half-Heusler MgAuSn was studied in DFT (PBE), where its atomic volume equals 23.0 Å^3/atom. Experiment gives it a volume of 21.95 Å³/atom (diffraction).

ordered CuIn0.5Ga0.5O2 (No. 164) was studied in revPBE+D3(BJ)+U, where its atomic volume equals 12.5 Å^3/atom.

RbKS3(100) surface (No. 36) (11.0 Å thick) was studied in DFT (r2SCAN), where its ionization energy equals 4.79 eV.

Neutral antisite cadmium on the mercury sublattice in Cd5Hg2SeTe6 (No. 44) (28-atom supercell, referenced to the pure elements) was studied in DFT (r2SCAN), where its formation energy E_f equals -0.76 eV.

Within HSE06@PBE, ordered BaNCSI0.5Cl0.5 (No. 6) is found to have a theoretical energy gap of 5.20 eV.

A (001) thin film of NiCu4 (approximately 11 Å thick, {311} in cubic notation, with iron replacing the outermost copper) was studied in BLYP, where its magnetization M equals 0.68 Bohr magnetons per atom.

Within HSE06@PBE, GeSi2N4(010) surface (No. 11) (4.4 Å thick) is found to have an ionization energy of 6.74 eV.

ordered Ga0.5Al0.5As0.5Sb0.5 (No. 6) was studied in SevenNet-l3i5 (machine-learned potential), where its E_f equals -0.27 eV/atom.

AlN(10-10) surface (16.3 Å thick) was studied in optB86b-vdW, where its ionization energy equals 5.78 eV. As measured, AlN (P63mc) has an ionisation energy of 9.5 eV (air-exposed epitaxial film, unchanged after sputter and anneal, synchrotron ARUPS).

Within DFT (PBE), ZnTe is found to have an atomic volume of 29.5 Å^3/atom. Measurements on it find a volume of 28.22 Å³/atom (diffraction).

Within DFT (PBEsol), half-Heusler ScNiSb(110) surface (14.9 Å thick) is found to have an average nearest-neighbor distance ⟨dNN⟩ of 2.554 angstrom, a vertical distance between the film's topmost and bottommost nuclei of 13.03 angstrom and a minimum distance between any two atoms of 2.407 angstrom.

ZnPO3 (R3) was studied in PBE+D3 (remark: doubtful), where its direction-averaged hole mass mh (harmonic mean) equals 5.804 mₑ.

Bismuth replacing silicon in CaF2-type CoSi2 (1 out of 16) was studied in DFT (PBE) (remark: doubtful: it includes the strain energy of another functional's geometry), where its ΔE_sub equals 3.55 eV.

Within DFT (PBE), GaAl3N3P (P3m1) is found to have a θD from elastic constants of 661.1 K.

Within r2SCAN+D3(BJ), a 2D sheet of TaSTe (No. 160) (1 ML) is found to have an average nearest-neighbor distance ⟨dNN⟩ of 2.578 angstrom, a separation of the outermost nuclei along the surface normal of 3.339 angstrom and a lattice constant a of 3.508 angstrom.

Iron replacing titanium in BaPbTi2O6 (No. 44) (25% Fe substitution) was studied in PBE+U, where its theoretical E_gap (HOMO-LUMO) equals 0.000 eV.

ordered GaP0.5Sb0.5(11-20) surface (No. 156) (6.2 Å thick) was studied in DFT (PBE), where its γ_surf equals 0.41 J m⁻².

Within optB88-vdW, a sheet of orthorhombic Sb2Se3 (Pnma) (1 layer) is found to have a conduction band minimum below the vacuum level of 4.55 eV. As measured, Sb2Se3 (Pnma) has an electron affinity of 4.15 eV.

Within DFT (PBE), ordered Zr0.5Ti0.5Ge (No. 38) (remark: without LO-TO splitting) is found to have a top zone-centre optical mode of 266 cm⁻¹.

B4N3P (No. 8) was studied in LAK, where its density of states N(E) averaged over approximately EF ± 0.4 eV equals 0.148 states/eV per atom.

Within DFT (PBEsol), the (110) surface of MnCoSn2 (Fm-3m) (6.7 Å film) (remark: not the ground state) is found to have a density of states N(E) averaged over approximately EF ± 0.2 eV of 0.709 states/eV per atom, a spin polarisation of the electronic states near the Fermi level of -22.09 % and a maximum site-projected spin moment of 3.519 μ_B.

A (101) thin film of SrFe2As2 (film thickness ~8 Å) was studied in DFT-LDA (remark: doubtful), where its theoretical energy gap equals 0.00 eV.

VSnS4 (C2/m) was studied in r2SCAN+D3(BJ), where its E_f equals -0.75 eV/atom.

Within DFT (PBE), ordered Sc0.5Ga0.5N(11-20) surface (No. 156) (6.7 Å thick) is found to have a conduction band minimum below the vacuum level of 2.06 eV.